DFT results

Formula  Symmetry  Case  experiment  Method  Remark  Result
tungsten vanadium oxide WV3O8  C2/m, No. 12  -  -  PBEsol  -  volume 10.1 Å³/atom
SiGe  P63mc, No. 186  -  -  LDA  -  volume 21.1 Å³/atom
Ge3Si3N8  P-6, No. 174  -1.5% (0001) biaxial strain  -  PBE  -  calculated band gap 3.48 eV
Fe-Pt-Pd-Ag compound Fe3Pt2Pd3Ag4  P2/m, No. 10  -  -  PET-OMat-S (machine-learned potential)  not the ground state  lowest optical phonon at the zone centre (negative if imaginary) 58.65 cm⁻¹
sodium lanthanum tin oxide NaLaSn2O6  P4/mmm, No. 123  -  -  TPSS  -  calculated band gap 1.52 eV
Fe-Co-Pd compound Fe2CoPd  P4/mmm, No. 123  -  -  RPBE  -  density of states within about 0.2 eV of the Fermi level 0.625 states/eV per atom; mean Fermi velocity 3.729 10⁵ m/s; spin polarisation near the Fermi level -56.62 %; largest spin moment on one atom 2.908 μB
In4Se3S  R3m, No. 160  under an applied pressure of 1 GPa  -  HSE06  -  calculated smallest direct gap 0.797 eV
Ta4Ru2C3N3  P-62m, No. 189  -1.5% (10-10) biaxial strain  -  PBEsol  doubtful  density of states within about 0.4 eV of the Fermi level 0.532 states/eV per atom
gadolinium scandium oxide  Pnma, No. 62  ε_[010] = -0.8%, uniaxial  unstrained GdScO3 (Pnma): volume 12.47 Å³/atom (diffraction)  PBEsol  -  volume 12.3 Å³/atom
chromium cobalt nickel boride CrCo2NiB4  Pm, No. 6  -  -  PBEsol  -  formation energy -0.42 eV/atom
cadmium bismuth tantalum oxide Cd2BiTaO6  R-3, No. 148  -  -  MACE-MPA-0 (machine-learned potential)  -  lowest optical phonon at the zone centre (negative if imaginary) -60.07 cm⁻¹
Co6TiSiGe5  P6mm, No. 183  under an applied pressure of 15 GPa  -  PBEsol  -  lattice constant a 4.812 Å; lattice constant c 7.518 Å; density 8.731 g/cm³; mean distance to the nearest neighbour 2.367 Å; shortest distance from Co to its first shell of neighbours 2.330 Å; longest distance from Co to its first shell of neighbours 2.505 Å
HfGeSi4N8  Pm, No. 6  +2.4% biaxial strain parallel to (001), zero out-of-plane strain  -  PBE  -  calculated band gap 2.84 eV
CuCl2  -  sheet, -3% uniaxial strain in its plane, at right angles to a shortest lattice vector  -  PBE  doubtful  ionization energy 6.61 eV
K4Cl3Br  R-3m  +3% biaxial strain in the (0001) plane, other dimensions held  -  r2SCAN  -  mean electron effective mass 0.44 m_e
3C-SiC  F-43m  -  volume 10.35 Å³/atom (diffraction)  Vashishta (force field)  -  volume 10.3 Å³/atom
yttrium scandium gallium nitride YSc3GaN5  R3m, No. 160  -  -  PET-MAD-S 1.6 (machine-learned potential)  -  bulk modulus 191 GPa
ScGe2GaTe5  P3m1  +1% biaxial strain in the (0001) plane  -  rVV10  -  volume 29.7 Å³/atom
copper vanadium oxide CuV4O11  Cm, No. 8  -  -  r2SCAN  -  largest spin moment on one atom 0.670 μB
CsSbP2O8  P-3, No. 147  ε_[0001] = +1.6%, uniaxial  -  PBEsol  -  mean transverse strain -0.273 %
Pb4C3Ge  P-4m2, No. 115  under an applied pressure of 4 GPa  -  PBEsol  doubtful  density of states within about 0.2 eV of the Fermi level 0.152 states/eV per atom
hafnium tantalum niobium nitride HfTa3Nb2N6  P3m1, No. 156  -  -  r²SCAN+SOC  -  density of states within about 0.4 eV of the Fermi level 0.374 states/eV per atom
tetragonal strontium titanium oxide  I4/mcm, No. 140  -  SrTiO3 (Pm-3m): formation enthalpy -1671 kJ/mol, or -3.463 eV/atom (298 K, Kubaschewski's thermochemical tables)  r2SCAN  -  formation energy -3.46 eV/atom
CoAuCu2Sn4  P3m1  -  -  PET-OMat-S (machine-learned potential)  -  shear modulus (Hill average) 28.04 GPa; Young's modulus (Hill average) 75.69 GPa; elastic constant C11 111.0 GPa; elastic constant C12 71.29 GPa; elastic constant C13 65.08 GPa; elastic constant C33 132.5 GPa
defect chalcopyrite CdGa2Te4  I-4  +3.6% biaxial strain in the (001) plane  -  RPBE  -  calculated smallest direct gap 1.321 eV
yttrium scandium aluminum nitride YSc3AlN5  R3m, No. 160  -  -  r2SCAN  -  volume 11.4 Å³/atom
Mo2SeS3  -  sheet, +2.4% uniaxial strain along a shortest lattice vector  -  PBEsol  doubtful  ionization energy 5.60 eV
W2Mo2S7Se  Pm, No. 6  -  -  PET-OMAD-S+D3(BJ) (machine-learned potential)  -  shear modulus (Hill average) 51.49 GPa; Young's modulus (Hill average) 127.0 GPa; Poisson's ratio (Hill average) 0.233
Co-Al compound Co3Al  Immm, No. 71  -  -  PBE  -  density 7.324 g/cm³; mean distance to the nearest neighbour 2.458 Å; lattice constant a 2.889 Å; lattice constant b 3.978 Å; lattice constant c 8.041 Å; mean distance from the Al site to its 12 nearest neighbours 2.587 Å
AlBP2  P3m1, No. 156  -  -  PBE  -  calculated band gap 0.59 eV
silver lithium tantalum oxide AgLiTa2O6  Cmmm, No. 65  -  -  RPBE  -  mean electron effective mass 0.43 m_e
Mn-Co-Ni compound MnCoNi2  C2/m, No. 12  -  -  LDA  -  mean distance from the Mn site to its 12 nearest neighbours 2.409 Å